Simulation summary

HSE06+D3 run on CBrN (I4mm), at 4 GPa finished: V/N = 20 Å³/atom
SevenNet-0 (machine-learned potential) run on YGaBr6 (Fm-3m, #225) finished: E_f = -1.3 eV/atom
PBEsol run on Mn5HgS4Se2 (P3m1, #156) finished: E_f = -0.3 eV/atom
PBEsol run on SrMgYTaO6 (F-43m, #216) finished: V/N = 12 Å³/atom
LDA run on K2AgCl (Cmcm, #63), shear strain of +2.25% between the [001] and [100] directions finished: strain-induced change in total energy = 0.781 meV per atom, σ_shear = 0.367 GPa
MACE-MPA-0 (machine-learned potential) run on Ag3InP2O8 (C2/m), +1.5% biaxial strain in the (001) plane finished: V/N = 14 Å³/atom
PBEsol run on Cd6STeSe4 (C2/m, #12) finished: density of states N(E) averaged over approximately E_F ± 0.4 eV = 0.337 states/eV per atom
LDA run on CdAg3 (Cmcm) finished: density of states N(E) averaged over approximately E_F ± 0.2 eV = 0.233 states/eV per atom
PET-MAD-S 1.6 (machine-learned potential) run on SrAuZnAs2 (I-4m2, #119) (remark: without LO-TO splitting) finished: highest-frequency Γ mode without LO–TO splitting = 159 cm-1
r2SCAN run on HgZn6S7 (R3m, #160) finished: theoretical minimum direct band gap = 1.377 eV
PBEsol+SOC run on InNiGaF6 (P312, #149) finished: magnetic moment = 0.2 Bohr magnetons per atom
r2SCAN run on MoCr2C (Cmcm, #63) finished: unit-cell parameter a = 2.930 Å, lattice parameter b = 8.532 Å, unit cell dimension c = 6.707 Å, ρ_calc = 8.398 g/cm^3, avg. NN distance r_NN = 2.130 Å, d_min(Mo–first shell) = 2.286 Å
mBJ run on Ag3HfF7 (Cm, #8), +1.2% strain applied along the [100] axis finished: theoretical minimum direct band gap = 3.845 eV
r2SCAN run on Rb2KAg3Sb2 (R-3m, #166), -2% equibiaxial strain in (10-10) finished: hole effective mass (harmonic mean over directions) = 0.594 m0, strain-induced change in total energy = 2.347 meV per atom, direction-averaged in-plane stress σ_ip (positive for tension) = -0.562 GPa
MACE-MPA-0 (machine-learned potential) run on Ga2CO (R-3m, #166) finished: V/N = 12 Å³/atom
r2SCAN run on Pu2SOF2 (P-4m2, #115), P-4m2 ordering, 67% unlike pairs finished: maximum local spin moment = 4.571 μ_B, E − E(P-4m2 order, 33% unlike pairs) = -153.8 meV per atom
TASK run on GaAlPSb (P-4m2, #115) finished: hole effective mass (harmonic mean over directions) = 0.224 m0
PBEsol run on SiO2 (silicon(IV) oxide) (P1, #1) (remark: without LO-TO splitting) finished: highest-frequency Γ mode without LO–TO splitting = 1181 cm-1 [observed: SiO2 (rutile (stishovite), P42/mnm): highest zone-centre phonon = 967 cm⁻¹ (Raman scattering)]
WC+SOC run on NaIn2I3 (Immm, #71) finished: theoretical minimum direct band gap = 1.759 eV
PBEsol run on YZn2AlGa (Pmm2) finished: density of states N(E) averaged over approximately E_F ± 0.4 eV = 0.242 states/eV per atom, energy per atom referenced to the Pma2 atomic arrangement = -2.262 meV per atom
OFR2 run on Ag (Im-3m) finished: density of states N(E) averaged over approximately E_F ± 0.2 eV = 0.280 states/eV per atom, mean Fermi speed = 13.82 10⁵ m/s
PBEsol run on Rb6O2ClBr (Cmmm, #65) finished: bulk modulus B = 19 GPa
PBEsol run on Ca2Nb2O7 (calcium pyroniobate) (C2/m, #12), +2% equibiaxial strain in (001) (remark: doubtful) finished: hole effective mass (harmonic mean over directions) = 2.073 m0
PBEsol run on B2 MnPd (Pm-3m, #221), -2.4% equibiaxial strain in (001) (remark: not the ground state) finished: density of states N(E) averaged over approximately E_F ± 0.2 eV = 0.524 states/eV per atom, mean Fermi speed = 4.878 10⁵ m/s, spin polarization around the Fermi energy = -52.87 %, maximum local spin moment = 3.890 μ_B, MCA energy (positive for easy-axis anisotropy) = -0.065 meV per atom, magneto-crystalline anisotropy energy (MAE) per volume (positive values favour an easy axis) = -0.712 MJ/m³ [observed: unstrained MnPd (CuAuI type, P4/mmm): ordered moment = 4.4 μB (for Mn, 298 K, neutron diffraction)]